First-principles data

Co₄GeSi₃ in R3 (ε_biax = +2% in the (0001) plane) was studied in GFN1-xTB (tight binding), where its volume equals 12 Å^3/atom.
KTlBr2 in P-3m1 was studied in GGA-PBE, where its volume equals 38 Å^3/atom.
Within GGA-PBE, Zn₅S₃Se₂ in R3m is found to have a volume of 22 Å^3/atom.
Within LDA, MgAg2 in Immm is found to have a volume of 17 Å^3/atom.
Within PET-MAD-S 1.6 (machine-learned potential), the Ir-Au-Ga-Al compound Ir₂Au₂Ga₃Al₃ in Pm is found to have a volume of 17 Å^3/atom.
PtNi3Si4 in Pm (-2.4% biaxial strain in the (001) plane) was studied in GGA-PBEsol, where its volume equals 12 Å^3/atom.
Within PET-OMat-S (machine-learned potential), Rb₄PCl in P6̄m2 (P = 1 GPa) is found to have a volume of 35 Å^3/atom.
Within GGA-PBE, Ti₆SiSb in P6̄m2 (P = 7.5 GPa) is found to have a volume of 16 Å^3/atom.
Ta₂AsP in Imm2 was studied in GGA-PBE, where its volume equals 17 Å^3/atom.
Within GGA-PBEsol, lautite (CuAsS) in Pnma (+0.75% biaxial strain in the (001) plane) is found to have a volume of 19 Å^3/atom. Measurements on unstrained CuAsS (Pnma) find a volume of 19.37 Å³/atom (diffraction).
Within rVV10, Ge2As2Te5 in P-3m1 (+2.4% biaxial strain in the (0001) plane) is found to have a volume of 30 Å^3/atom.
rhombohedral GeTe was studied in MACE-MPA-0 (machine-learned potential), where its volume equals 29 Å^3/atom. Measurements on GeTe (Fm-3m) find a volume of 27.16 Å³/atom (diffraction).
Within r²SCAN, the copper oxide CuO in P4₂/mmc is found to have a volume of 11 Å^3/atom. Measurements on CuO (C2/c) find a volume of 9.85 Å³/atom (diffraction).
Cd₃ZnTe₂Se₂ in Cmm2 (+0.75% [010] uniaxial strain) was studied in Stillinger-Weber (force field), where its volume equals 29 Å^3/atom.
Within PET-OMat-S (machine-learned potential), the Ir-Co-Al compound Ir₅CoAl₆ in Cmmm (-1% [100] uniaxial strain) is found to have a volume of 13 Å^3/atom.
the niobium phosphide NbP in P6̄m2 was studied in GGA-PBEsol, where its volume equals 16 Å^3/atom.